At the PBE+D3(BJ) level, NaSb (P63/mmc) shows a density of states N(E) averaged over approximately EF ± 0.2 eV of 0.698 states/eV per atom. At the GFN1-xTB (tight binding) level, InGaP2 (P3m1) (-4.5% biaxial strain in the (0001) plane) shows a lowest q = 0 optical phonon frequency ν_opt (minus sign if imaginary) of 34.94 cm⁻¹. At the LDA (VWN) level, purple plague (gold dialuminide) (+1% axial strain along [111] at fixed cross-section) shows a density of states N(E) averaged over approximately EF ± 0.2 eV of 0.308 states/eV per atom and a ⟨vF⟩ of 10.85 10⁵ m/s. When Si2N2O (Cmc21) is measured, the volume is 11.70 Å³/atom (diffraction). According to PET-OMat-S (machine-learned potential), sinoite (disilicon dinitride oxide) has a V/N of 12.2 Å3/atom. At the r2SCAN meta-GGA level, Zn₂AuPd₄Hf (R3̄m) shows a density of states N(E) averaged over approximately EF ± 0.2 eV of 0.472 states/eV per atom. At the DFT (PBE) level, Sn₂Cs₂Cl₃Br₃ (P4̄m2) shows a mass density of 3.676 g cm⁻³, an avg. NN distance rNN of 3.097 Å, a lattice constant a of 5.763 Å, a unit-cell parameter c of 11.55 Å and a mean Sn-site bond distance (CN = 6) of 2.884 Å. At the DFT-LDA level, Mo2S3Se (P3m1) (+2.4% uniaxial strain along [1-100]) (remark: doubtful) shows a conduction-band effective mass of 0.62 mₑ. In the lab, HfSiO4 (amorphous) shows a band gap of 6.0 eV. At the HSE06@PBE level, hafnium(IV) silicate (P2) shows a theoretical E_gap of 6.42 eV. At the DFT (PBEsol) level, nickel tungsten oxide (P2/c) (ferromagnetic (001) planes stacked antiferromagnetically) shows a net spin moment of 0.00 μB per atom. According to DFT (PBE), Hg8S4Te3Se (P3m1) has an enthalpy of formation of -0.11 eV atom⁻¹. According to PET-OMat-S (machine-learned potential), Cu₅Co₉ (P3m1) ((0001)-plane biaxial strain: -2.4%) has a V/N of 10.8 Å3/atom. According to SCAN, TaTiPb₂O₆ (P4/mmm) has a density of states N(E) averaged over approximately EF ± 0.2 eV of 0.314 states/eV per atom. According to MACE-MPA-0 (machine-learned potential), Au₃Ni₃Mn₂ (P4̄m2) has a bulk modulus B0 of 148 GPa. At the DFT (PBE) level, 3C-SiC (F-43m) shows a ΔE relative to R3m of 0.35 meV atom⁻¹. According to DFT-LDA, Nb₂Ta₂AsP₃ (C2) (under uniaxial strain of -2% in the [100] direction) (remark: doubtful) has a density of states N(E) averaged over approximately EF ± 0.2 eV of 0.110 states/eV per atom. According to MACE-MPA-0 (machine-learned potential), HfZrGe2Si2 (C2) (remark: without LO-TO splitting) has a highest-frequency Γ mode without LO–TO splitting of 267 cm⁻¹. According to AM05, InSn (Pm-3m) has a V/N of 26.4 Å3/atom. According to DFT (PBEsol), a sheet of GaTe (-2.4% biaxial strain in its plane) has an avg. NN distance rNN of 2.528 Å, a thickness between the outermost atoms of 5.057 Å, a minimum first-shell coordination distance d_min of Ga of 2.421 Å and a largest Ga–ligand distance in the first coordination shell of 2.636 Å. According to DFT (PBE), Ga5PAs4 (R3m) (+1% biaxial strain in the (0001) plane, other dimensions held) has an avg. NN distance rNN of 2.471 Å, a minimum first-shell coordination distance d_min of P of 2.396 Å and a largest P–ligand distance in the first coordination shell of 2.463 Å. According to PBE+D3(BJ), SnMgO₂ (P4mm) (2 GPa) has a lattice constant a of 3.844 Å, a unit-cell parameter c of 4.282 Å, a mass density of 4.592 g cm⁻³, an avg. NN distance rNN of 2.049 Å, a minimum first-shell coordination distance d_min of O of 1.996 Å and a largest O–ligand distance in the first coordination shell of 2.208 Å. According to DFT (PBE), NbLiS₃ (C2/m) has a theoretical Eg^dir of 0.577 eV. According to PET-OMat-S (machine-learned potential), MoHfN₂ (P6̄m2) (remark: without LO-TO splitting) has a highest-frequency Γ mode without LO–TO splitting of 496 cm⁻¹. Experimentally, CdS (P63mc) has a longitudinal speed of sound of 4.25 km/s (single crystal, low temperature, resonant Brillouin scattering) and a transverse speed of sound of 1.79 km/s. Experimentally, CdS (wurtzite, P63mc) has a Debye temperature of 215 K (calorimetric, low-temperature limit). At the DFT-LDA level, rock-salt cadmium(II) sulfide shows an isotropic aggregate VP of 4.832 km s⁻¹, a polycrystalline transverse sound velocity of 2.537 km s⁻¹ and an elastic-constant Debye temperature TD of 316.7 K. At the GW (G0W0 from PBE) level, AlInPAs (Pmm2) shows a theoretical E_gap of 1.62 eV.